Simulation summary

| compound | space group | case | experimental value | functional | remark | theoretical E_gap [eV] |
|---|---|---|---|---|---|---|
| NbMo3O11 | P21/m | - | - | r²SCAN+U+rVV10 | - | 0.1 |
| Na2HgTe | No. 225 | - | - | DD-r²SCANH with spin-orbit coupling | - | 1.3 |
| Nd(HF)(BF4)2F | P21/m | - | - | hybrid DFT (HSE06) | 4f levels left out | 10.1 |
| Ca2AuN | No. 166 | - | - | hybrid DFT (HSE06) | - | 1.3 |
| RuIrSb2Te2 | P21/c | - | - | DFT (r2SCAN) | - | 0.4 |
| Mg4HfPd4 | No. 139 | - | - | DFT (r2SCAN) | - | 0.0 |
| Ca2CdO3 | C2/m | start: r²SCAN | - | GW (G0W0 from r²SCAN) | - | 4.3 |
| Ba15GdMnSc15O40 | No. 1 | - | - | hybrid DFT (HSE06) | - | 2.7 |
| SrLaMgAsO6 | No. 146 | - | - | DFT (r2SCAN) | - | 3.9 |
| Sr2MnGe3(PO4)6 | No. 2 | - | - | r²SCANh | - | 5.5 |
| AgF2 | R-3m | - | AgF2 (alpha-AgF2, Pbca): band gap = 2.2 eV (ceramic, spectroscopic ellipsometry) | hybrid DFT (HSE06) | - | 0.7 |
| HfSnO3 | R-3 | - | - | hybrid DFT (HSE06) | - | 3.3 |